First-principles data

As measured, Li2IrO3 (C2/m) has an ordered moment of 0.4 μB (for Ir, 5.9 K, neutron powder diffraction). When alpha-Li2IrO3 [C2/m, no. 12] is calculated with rVV10, the Ir spin moment is 0.00 μB.